Computed values

Ga4TeSe2S in P3m1 by r2SCAN meta-GGA → computed direct band gap 0.984 eV
alpha-aluminum hydride, pressure: 3 GPa by HSE06@PBE → computed direct band gap 3.946 eV; vs experimental value: AlH3 (R-3c) at ambient pressure: optical gap = 3.72 eV (powder, UV-vis diffuse reflectance absorption edge)
Ti5Hf3Si8 in Pm by rVV10 → average DOS within approximately ±0.4 eV of the Fermi level 0.392 states/eV per atom
wurtzite aluminum nitride by DFT (PBEsol) → computed band gap 4.08 eV; vs experimental value: band gap = 6.0 eV (hexagonal)
YAlN2 in P4/mmm by rVV10 → wavenumber of the lowest-lying optical phonon at the Brillouin zone centre (negative if imaginary) -315.5 1/cm
Sn2CuAg5 in Pm by DFT (PBEsol) → volume 17.5 Å³ per atom
VGaCu2Se4 in I-4 by PET-OMat-S (machine-learned potential) → formation energy -0.40 eV atom⁻¹
B3 zinc oxide by HSE06+SOC → computed band gap 2.30 eV; vs experimental value: band gap = 3.27 eV (zinc blende)
scandium oxide in R3m by DFT (PBEsol) → volume 12.1 Å³ per atom; vs experimental value: Sc2O3 (Ia-3): volume = 11.92 Å³/atom (diffraction)
PtNa2O2 in Immm, +2.4% biaxial strain parallel to (001), zero out-of-plane strain by DFT (PBE) → energy relative to the unstrained structure 8.814 meV per atom, average in-plane stress (tensile positive) 4.242 GPa
cesium niobate in P4mm by DFT (PBE) (remark: doubtful) → hole effective mass (harmonic mean over directions) 1.646 m0
TlAuSe2 in I-4m2, -0.5% (001) biaxial strain by DFT (PBEsol) → volume 24.3 Å³ per atom
SnSSe in C2/m, ε_[010] = -0.75%, uniaxial by HSE06@PBE → computed direct band gap 1.712 eV
rhombohedral antimony, +2.4% (0001) biaxial strain by PET-OMat-S (machine-learned potential) → volume 32.6 Å³ per atom; vs experimental value: unstrained Sb (R-3m): volume = 30.20 Å³/atom (diffraction)
Cu3Au-type Cu3Pt by r2SCAN meta-GGA → average DOS within approximately ±0.2 eV of the Fermi level 0.393 states/eV per atom, average v_F 6.578 10⁵ m/s
SnSi2 in P3m1, -3.6% biaxial strain in the (0001) plane by DFT (PBEsol) → average DOS within approximately ±0.4 eV of the Fermi level 0.260 states/eV per atom
AuCoNbLa in Amm2, at the lattice parameters of LaZrCoAu by r2SCAN meta-GGA → computed band gap 0.00 eV
ZnCdF4 in Cmmm, pressure: 9 GPa by PBEsol+D3 → volume 12.3 Å³ per atom
AlBiLa2O6 in P4/mmm by PBE+U (remark: doubtful) → average DOS within approximately ±0.2 eV of the Fermi level 0.332 states/eV per atom
hexagonal gallium nitride by HSE06@PBE → computed band gap 2.93 eV; vs experimental value: band gap = 3.4 eV (bulk)
Al4GaP5 in Imm2, ε_[010] = +0.5%, uniaxial by PBE0@PBE → computed band gap 2.88 eV
TiGeSi2O8 in P3m1, at 5 GPa by DFT-LDA → electron effective mass m* 3.96 m0
SiGe in Ama2, ε_[100] = +1.6%, uniaxial by DFT-LDA (remark: without LO-TO splitting) → maximum zone-center phonon frequency (no LO-TO splitting) 466 1/cm; vs experimental value: Si0.5Ge0.5 (diamond-type random alloy, Fd-3m): highest zone-centre phonon = 490 cm⁻¹ (film, 300 K, Raman scattering)
GaInSe2 in R3m by revPBE (remark: doubtful: it includes the strain energy of another functional's geometry) → formation energy -0.49 eV atom⁻¹
Al2Hf3Ba3 in P-4m2 by WC → average DOS within approximately ±0.2 eV of the Fermi level 1.228 states/eV per atom
NaScF4 in R-3m by DFT (PBE) → volume 12.7 Å³ per atom; vs experimental value: NaScF4 (P31): volume = 12.50 Å³/atom (293 K, diffraction)
GaInSb2 in R-3m by DFT (PBE) → average DOS within approximately ±0.2 eV of the Fermi level 0.615 states/eV per atom, average v_F 8.608 10⁵ m/s
cadmium oxide in P63mc by MACE-MPA-0 (machine-learned potential) → formation energy -1.14 eV atom⁻¹; vs experimental value: CdO (fcc, Fm-3m): formation enthalpy = -258.2 kJ/mol, or -1.338 eV/atom (298 K)
NbZrSr2O6 in P4/mmm by DFT (PBEsol) → average DOS within approximately ±0.2 eV of the Fermi level 0.199 states/eV per atom
ZnCdCl4 in C2/m, +4.5% [010]/[001] shear strain by PBE+D3(BJ) → energy relative to the unstrained structure 2.999 meV per atom, shear stress 0.928 GPa
V6Na3N11 in P4bm by r2SCAN0 → computed band gap 2.40 eV
ZnMg3O4 in P21/m by HSE06@PBE → computed band gap 4.96 eV